{"compound": "In8P3As5", "space_group": "Pm", "system": "+1% biaxial strain in the (001) plane", "method": "GFN1-xTB (tight binding)", "volume per atom [Å3/atom]": 27.7}
{"compound": "MgZnTi2O6", "space_group": "R3", "method": "rigid-ion Morse (force field)", "volume per atom [Å3/atom]": 10.5}
{"compound": "zirconium titanium oxide ZrTiO₄", "space_group": "No. 125", "method": "B3LYP", "theoretical bandgap energy [eV]": 4.76, "lab value": "ZrTiO4 (alloy, Pbcn): band gap 3.65 eV (diffuse reflectance at room temperature)"}
{"compound": "GeBiSbSe₄", "space_group": "No. 119", "method": "PET-MAD-S 1.6 (machine-learned potential)", "volume per atom [Å3/atom]": 26.9}
{"compound": "intermetallic PdNi", "space_group": "No. 164", "system": "-1% biaxial strain in the (0001) plane", "method": "PBEsol", "volume per atom [Å3/atom]": 12.6}
{"compound": "intermetallic IrNi₂Cu", "space_group": "No. 47", "method": "optB88-vdW", "magnetic moment per atom [Bohr magnetons per atom]": 0.12}
{"compound": "Pt2Co2SiPd3", "space_group": "Pm", "method": "PBEsol", "mean radius of the first coordination shell around the palladium site [Å]": 2.642}
{"compound": "GaTlSSe", "space_group": "No. 156", "method": "PBE+D3(BJ)", "volume per atom [Å3/atom]": 26.0}
{"compound": "Ge₃N₄", "space_group": "No. 159", "system": "-1% biaxial strain in the (10-10) plane", "method": "r2SCAN", "remark": "doubtful", "reciprocal of the direction-averaged inverse hole effective mass [m_e]": 1.341}
{"compound": "delta-NbN", "method": "PBEsol", "Debye temperature derived from elastic moduli [K]": 625.3, "second-order elastic constant C11 [GPa]": 517.1, "second-order elastic constant C12 [GPa]": 331.1, "second-order elastic constant C13 [GPa]": 158.8, "second-order elastic constant C33 [GPa]": 692.5, "second-order elastic constant C44 [GPa]": 87.94, "lab value": "Debye temperature 363 K (calorimetric, heat capacity), C11 608 GPa (295 K, neutron scattering), C12 134 GPa (295 K, neutron scattering), C44 117 GPa (295 K, neutron scattering)"}
{"compound": "magnesium zinc oxide MgZnO₂", "space_group": "No. 12", "method": "MACE-MPA-0 (machine-learned potential)", "formation energy from the elements [eV per atom]": -2.13}
{"compound": "Ag₄SeTe", "space_group": "No. 7", "system": "at 1 GPa", "method": "HSE06@PBE", "remark": "doubtful: the k-points may have missed a band edge, or a crossing of bands", "theoretical bandgap energy [eV]": 0.24}
{"compound": "strontium yttrium gallium oxide SrYGaO₄", "space_group": "No. 107", "system": "at 4 GPa", "method": "HSE06@PBE", "remark": "doubtful: the pseudopotential, basis or grid may have caused an error", "theoretical bandgap energy [eV]": 5.53}
{"compound": "zirconium platinum sulfide ZrPtS₄", "space_group": "No. 10", "method": "r2SCAN", "me* [m_e]": 0.43}
{"compound": "intermetallic Ca₃Au₈", "space_group": "No. 229", "system": "at 1.5 GPa", "method": "MACE-MPA-0 (machine-learned potential)", "volume per atom [Å3/atom]": 22.5}
{"compound": "SrRuO3", "space_group": "Imma", "system": "at 5 GPa", "method": "r2SCAN+rVV10", "remark": "doubtful: it includes the strain energy of another functional's geometry", "relative enthalpy ΔH vs. the Cmcm polymorph [meV/atom]": -82.95}
{"compound": "scandium indium oxide ScInO₃", "space_group": "No. 161", "system": "-1.5% biaxial strain in the (0001) plane", "method": "PBE", "lowest zone-center optical phonon frequency (negative if imaginary) [cm^-1]": 134.9}
{"compound": "barium cadmium phosphide BaCd₂P₂", "space_group": "No. 164", "method": "PBE", "second-order elastic constant C33 [GPa]": 89.85, "second-order elastic constant C44 [GPa]": 29.19, "Poisson's ratio (Voigt–Reuss–Hill average)": 0.240, "polycrystalline P-wave velocity [km s⁻¹]": 4.171, "vt (polycrystal) [km s⁻¹]": 2.441, "Debye temperature derived from elastic moduli [K]": 271.7}
{"compound": "D022 Ni₃V", "system": "at 4.5 GPa", "method": "LDA", "theoretical bandgap energy [eV]": 0.00}
{"compound": "ZrCdCSe", "space_group": "No. 156", "system": "+1% uniaxial strain along [0001]", "method": "LDA", "volume per atom [Å3/atom]": 21.4}
{"compound": "Zn₂SSe", "space_group": "No. 115", "system": "+0.8% biaxial strain in the (110) plane", "method": "PBE", "unit-cell parameter a [Å]": 3.946, "lattice parameter c [Å]": 5.626, "mass per unit volume [g cm⁻³]": 4.584, "⟨dNN⟩ [Å]": 2.403, "smallest first-neighbour distance of zinc [Å]": 2.382, "maximum first-shell bond length around zinc [Å]": 2.466}
{"compound": "titanium platinum nickel germanide Ti₂PtNiGe₂", "space_group": "No. 115", "method": "PBE", "volume per atom [Å3/atom]": 16.5}
{"compound": "indium gallium aluminum nitride InGaAl₂N₄", "space_group": "No. 8", "system": "+1.6% biaxial strain in the (001) plane, other dimensions held", "method": "PET-OMAD-S+D3(BJ) (machine-learned potential)", "strain-induced change in total energy [meV/atom]": 7.557, "mean in-plane stress (negative in compression) [GPa]": 6.255}
{"compound": "Pt", "space_group": "No. 225", "method": "WC", "D(E) averaged from about 0.2 eV below to about 0.2 eV above EF [states/eV per atom]": 1.770, "average Fermi velocity [10⁵ m/s]": 4.327}